{"compound": "Cu2In", "space_group": "C2/c", "method": "CHGNet 0.3.0 (machine-learned potential)", "remark": "without LO-TO splitting", "highest Γ-point phonon frequency [cm-1]": 152}
{"compound": "HfZrMo4", "space_group": "F-43m", "method": "mBEEF", "ΔH_f [eV/atom]": -0.1}
{"compound": "MgAgP", "space_group": "P4/nmm", "method": "DFT-PBEsol", "lowest zone-centre optic mode frequency (negative when imaginary) [cm-1]": 66.18}
{"compound": "InPO4", "space_group": "I-4", "method": "MACE-MPA-0 (machine-learned potential)", "bulk modulus B [GPa]": 18, "experiment": "InPO4 (Cmcm): bulk modulus 97 GPa (powder, synchrotron XRD in a diamond anvil cell)"}
{"compound": "AgCuAsO4", "space_group": "I-4", "system": "+4.5% shear strain between [100] and [001]", "method": "HISS", "maximum atom-resolved spin moment [μB]": 0.823, "E_strain [meV atom⁻¹]": 1.820, "σ_shear [GPa]": 0.913}
{"compound": "TaNiSi", "space_group": "F-43m", "system": "-2% biaxial strain in the (001) plane", "method": "TM", "V/N [Å³ per atom]": 14}
{"compound": "Sb3AsNb4O16", "space_group": "P1", "method": "r2SCAN50+SOC", "remark": "doubtful: the cell isn't fully relaxed", "calculated VBM–CBM gap [eV]": 6.3}
{"compound": "YGaH6", "space_group": "R-3m", "system": "+2% biaxial strain in the (0001) plane, other dimensions held", "method": "SCAN+rVV10", "near-Fermi-level density of states (DOS, window half-width ≈ 0.2 eV) [states/eV per atom]": 0.069, "E_strain [meV atom⁻¹]": 3.393, "average in-plane normal stress (+ tensile, − compressive) [GPa]": 3.743}
{"compound": "Ga2Al2N3As", "space_group": "Cmm2", "method": "DFT-HSE06", "V/N [Å³ per atom]": 13}
{"compound": "LaInGaAl2", "space_group": "Cmcm", "method": "HSE12s", "bulk modulus B [GPa]": 68}
{"compound": "V4Cr", "space_group": "R-3m", "method": "DFT-PBEsol", "remark": "without LO-TO splitting", "highest Γ-point phonon frequency [cm-1]": 280}
{"compound": "F", "space_group": "Cmce", "system": "at 3 GPa", "method": "HSE06+D3", "calculated VBM–CBM gap [eV]": 6.4}
{"compound": "defect chalcopyrite MnGa2S4", "system": "+1.5% biaxial strain in the (001) plane", "method": "DFT-HSE06", "lowest zone-centre optic mode frequency (negative when imaginary) [cm-1]": 106.2}
{"compound": "Y3Ru2Au", "space_group": "P4/mmm", "system": "-1.5% uniaxial strain along [100]", "method": "DFT-r2SCAN", "near-Fermi-level density of states (DOS, window half-width ≈ 0.2 eV) [states/eV per atom]": 0.480, "E_strain [meV atom⁻¹]": 1.778, "longitudinal stress in uniaxial tension (+) or compression (−) [GPa]": -2.004}
{"compound": "Sr3Al2As4", "space_group": "C2/c", "system": "at 0.5 GPa", "method": "HSEsol", "calculated VBM–CBM gap [eV]": 1.7}
{"compound": "gamma-CuTi-type TiAg", "system": "+2.4% uniaxial strain along [110]", "method": "HISS", "near-Fermi-level density of states (DOS, window half-width ≈ 0.2 eV) [states/eV per atom]": 0.292, "average v_F [10⁵ m/s]": 4.477, "E_strain [meV atom⁻¹]": 1.976, "longitudinal stress in uniaxial tension (+) or compression (−) [GPa]": 1.817}